EuB<sub>6</sub> (europium hexaboride) (space group Pm-3m) was studied in AM05, where its volume equals 10.0 Å³/atom. When it is measured, the volume is 10.51 Å³/atom (diffraction).

Within vdW-DF2, L12 LaPd<sub>3</sub> is found to have a volume of 21.2 Å³/atom. Experiment gives LaPd3 (Pm-3m) a volume of 18.85 Å³/atom (diffraction).

ScAlO3 perovskite (space group Pnma) was studied in r2SCAN+rVV10, where its volume equals 9.2 Å³/atom. Experiment gives it a volume of 9.30 Å³/atom (293 K, diffraction).

Within optB88-vdW, ZnSeO3 (space group Pbca) is found to have a volume of 13.6 Å³/atom. As measured, it has a volume of 13.40 Å³/atom (diffraction).

Within B3LYP, B<sub>2</sub>Nd<sub>3</sub>Ni<sub>13</sub> (space group P6/mmm) is found to have a volume of 13.7 Å³/atom. Experiment gives it a volume of 13.14 Å³/atom (diffraction).

rutile zinc fluoride was studied in PBEsol, where its volume equals 11.6 Å³/atom. In experiments on it, the volume is 11.55 Å³/atom (diffraction).

rock-salt RbF (space group Fm-3m) was studied in PBEsol, where its volume equals 22.1 Å³/atom. Measurements on RbF (Fm-3m) find a volume of 22.43 Å³/atom (diffraction).

Hf<sub>3</sub>Si<sub>2</sub> (space group P4/mbm) was studied in optB86b-vdW, where its volume equals 17.8 Å³/atom.

Within revPBE+D3, ZrW<sub>2</sub>O<sub>8</sub> (zirconium tungstate) (space group P2<sub>1</sub>3) (remark: D3 may have made this false) is found to have a volume of 18.0 Å³/atom. Measurements on it find a volume of 17.44 Å³/atom (diffraction).

wurtzite beryllium oxide was studied in r2SCAN+rVV10, where its volume equals 6.8 Å³/atom. As measured, it has a volume of 6.90 Å³/atom (diffraction).

La10OSe14 (space group I41/acd) was studied in rVV10, where its volume equals 27.7 Å³/atom. Experimentally, La10OSe14 (I41/acd) has a volume of 26.70 Å³/atom (293 K, diffraction).

Within PBEsol, hcp hafnium (space group P6<sub>3</sub>/mmc) is found to have a volume of 21.6 Å³/atom. Experiment gives it a volume of 22.35 Å³/atom (diffraction).

Within revPBE, Ni3Ti-type HfPd<sub>3</sub> is found to have a volume of 16.5 Å³/atom. Experiment gives HfPd3 (P63/mmc) a volume of 15.57 Å³/atom (diffraction).

Within r2SCANh, chalcopyrite CuAlSe2 (space group I-42d) is found to have a volume of 21.6 Å³/atom. In experiments on it, the volume is 21.54 Å³/atom (diffraction).

Within PBEsol, LiGaS2 (space group Pna21) is found to have a volume of 19.8 Å³/atom. As measured, LiGaS2 (Pna21) has a volume of 19.90 Å³/atom (diffraction).

Within r2SCAN+D3, RhSn<sub>2</sub> (space group I4/mcm) is found to have a volume of 19.4 Å³/atom. Experiment gives it a volume of 19.25 Å³/atom (diffraction).

Within BLYP, hexagonal Mn<sub>5</sub>Si<sub>3</sub> (space group P6<sub>3</sub>/mcm) is found to have a volume of 12.9 Å³/atom. As measured, it has a volume of 12.44 Å³/atom (diffraction).

chalcopyrite cadmium silicon arsenide was studied in LAK, where its volume equals 25.1 Å³/atom.

Within AM05, AgBiP<sub>2</sub>S<sub>6</sub> (space group P-1) (remark: it relaxed far from the starting structure) is found to have a volume of 23.5 Å³/atom. In the lab, it shows a volume of 21.67 Å³/atom (293 K, diffraction).

Within LAK, CePt (space group Cmcm) is found to have a volume of 26.1 Å³/atom. Experimentally, it has a volume of 23.78 Å³/atom (diffraction).

natisite-type GeLi<sub>2</sub>O<sub>5</sub>Ti was studied in PBE+D3, where its volume equals 10.8 Å³/atom.

chalcopyrite cadmium germanium phosphide was studied in optB88-vdW, where its volume equals 23.0 Å³/atom. In experiments on it, the volume is 22.15 Å³/atom (diffraction).

cubic silicon pyrophosphate (space group Pa-3) was studied in LAK, where its volume equals 11.2 Å³/atom. As measured, SiP2O7 (P21/c) has a volume of 11.01 Å³/atom (diffraction).

Within vdW-DF2, fluorite europium(II) fluoride is found to have a volume of 17.6 Å³/atom. In the lab, EuF2 (Fm-3m) shows a volume of 16.23 Å³/atom (diffraction).

Within rVV10, pyrite-type rhodium diselenide is found to have a volume of 19.6 Å³/atom. When it is measured, the volume is 17.84 Å³/atom (diffraction).

Within r²SCAN, double perovskite barium nickel tungstate is found to have a volume of 13.2 Å³/atom. As measured, Ba2NiWO6 (Fm-3m) has a volume of 13.12 Å³/atom (diffraction).

sursassite (Al<sub>3</sub>H<sub>3</sub>Mn<sub>2</sub>O<sub>14</sub>Si<sub>3</sub>) was studied in r2SCAN+D3 (remark: D3 may have made this false), where its volume equals 9.0 Å³/atom. Experimentally, it has a volume of 9.33 Å³/atom (diffraction).

xenotime ytterbium phosphate was studied in r2SCAN+D4, where its volume equals 11.5 Å³/atom. In the lab, it shows a volume of 11.52 Å³/atom (diffraction).

Cu<sub>2</sub>NiSn (space group Fm-3m) was studied in PBE+D3, where its volume equals 13.4 Å³/atom. Experimentally, it has a volume of 13.26 Å³/atom (diffraction).

K<sub>4</sub>Nb<sub>2</sub>S<sub>11</sub> (space group Pca2<sub>1</sub>) was studied in PBEsol, where its volume equals 25.5 Å³/atom. Measurements on it find a volume of 25.87 Å³/atom (293 K, diffraction).

mullite-type Bi<sub>2</sub>Ga<sub>4</sub>O<sub>9</sub> was studied in RPBE, where its volume equals 14.2 Å³/atom. As measured, it has a volume of 11.97 Å³/atom (293 K, diffraction).

orthorhombic osmium diboride was studied in LAK, where its volume equals 9.3 Å³/atom. Experimentally, it has a volume of 9.18 Å³/atom (diffraction).